DFT results

formula, space group, system, theory, remark, result, experimental value
Pd2AgSb, "Fm-3m, no. 225", -, r²SCAN+rVV10, -, V/N 16.9 Å3/atom, -
Sc4Si3, "I-43d, no. 220", -, r²SCAN, -, formation energy from the elements -0.79 eV/atom, -
Co2C, Pnnm, -, r²SCAN, -, electrical resistivity at 300 K 12.1 μΩ·cm, -
B2 MgLa, Pm-3m, -, HISS, -, DOS within ~0.2 eV of EF 0.922 states/eV per atom; mean magnitude of the group velocity on the Fermi surface 3.721 10⁵ m/s, -
potassium hydrosulfide, "P2_1/m, no. 11", -1.2% isotropic strain within the (001) plane, PBEsol+D3, -, V/N 21.3 Å3/atom, -
ZnAlBTe4, I-4, -, PBEsol, -, V/N 27.5 Å3/atom, -
rock-salt gallium telluride, "Fm-3m, no. 225", +2.25% isotropic strain within the (001) plane, LDA, without LO-TO splitting, highest optical phonon frequency at Γ 119 cm^-1, "unstrained GaTe (monoclinic layered, C2/m): highest zone-centre phonon 283 cm⁻¹ (single crystal, 300 K, micro-Raman)"
magnesium orthosilicate, "I-42d, no. 122", pressurized to 3 GPa, PBEsol, -, V/N 10.6 Å3/atom, "Mg2SiO4 (Pnma) at ambient pressure: volume 10.37 Å³/atom (295 K, diffraction)"
GaBiS3, "P2_1/m, no. 11", -, r²SCAN, -, CBM effective mass 0.83 m0, -
rock-salt vanadium carbide, -, under +2.25% shear between [110] and [001], GW (G₀W₀@PBE), -, DOS within ~0.2 eV of EF 0.474 states/eV per atom; mean magnitude of the group velocity on the Fermi surface 5.563 10⁵ m/s, -
Cu2HgGeTe2SSe, Cm, -2.4% uniaxial strain along [001], r²SCAN, -, DOS within ~0.2 eV of EF 0.056 states/eV per atom; total energy per atom referenced to zero strain 2.927 meV per atom; uniaxial normal stress (compression negative) -1.532 GPa, -
manganese carbodiimide, "P-6m2, no. 187", same cell size and shape as FeCN2, r²SCAN, -, magnetic moment 0.00 μ_B/atom, -
SrPdCuGe2, "I-4m2, no. 119", pressurized to 16 GPa, r²SCAN, without LO-TO splitting, highest optical phonon frequency at Γ 267 cm^-1, -
ZrAuZn4, "P6/mmm, no. 191", -, HSE06, -, formation energy from the elements -0.28 eV/atom, -
TaNiRhZn, "I-4m2, no. 119", same cell size and shape as TaIrRhZn, r²SCAN, -, theoretical energy band gap 0.00 eV, -
Ta2Mn, "I4/mmm, no. 139", -, HSE06, -, elastic stiffness coefficient c13 149.1 GPa; elastic stiffness coefficient c33 405.6 GPa; elastic stiffness coefficient c44 133.4 GPa; Poisson's ratio (Hill) 0.261; longitudinal sound velocity vl (polycrystalline) 5.290 km/s; polycrystalline transverse sound velocity 3.010 km/s, -
ZrCo2P2, "P-3m1, no. 164", -, HSE06, -, V/N 13.6 Å3/atom, -
NbNi4, "I4/m, no. 87", -, r²SCAN, without LO-TO splitting, highest optical phonon frequency at Γ 245 cm^-1, -
Ba4PBiO, "I4mm, no. 107", -, r²SCAN0, -, theoretical energy band gap 2.03 eV, -
Mn3Pt, "P6_3/mmc, no. 194", same cell size and shape as Mn3Pb, PBEsol, "doubtful: the cells may be in different spin or electronic states, so their differences needn't come from the stated change", DOS within ~0.2 eV of EF 1.292 states/eV per atom; spin polarization near EF -3.81 %, -
InAl4As2Sb3, Cm, -, PBEsol, -, polycrystalline transverse sound velocity 2.591 km/s; ΘD (elastic) 285.2 K, -
ScZn2GaAl, "Imm2, no. 44", -, PET-OMat-S (machine-learned potential), -, VRH shear modulus G 40.17 GPa; modulus of elasticity (Hill average) 103.2 GPa; Poisson's ratio (Hill) 0.284; longitudinal sound velocity vl (polycrystalline) 5.066 km/s; polycrystalline transverse sound velocity 2.782 km/s; ΘD (elastic) 356.1 K, -
HfZr2B6, "P6/mmm, no. 191", -, HSE06, -, theoretical energy band gap 0.00 eV, -
Cs2Ac2Se3S, Pm, -, PET-OMat-S (machine-learned potential), -, formation energy from the elements -1.83 eV/atom, -